We ran PET-OMat-S (machine-learned potential) on thortveitite-type Zn₂V₂O₇ and found that its volume is 13.1 Å³ per atom. Experimentally, it has a volume of 12.71 Å³/atom (diffraction).
When NbNi2 (Fd-3m) (+1.6% biaxial strain in the (001) plane) is calculated with LAK, the density of states within about 0.2 eV of the Fermi level is 1.649 states/eV per atom.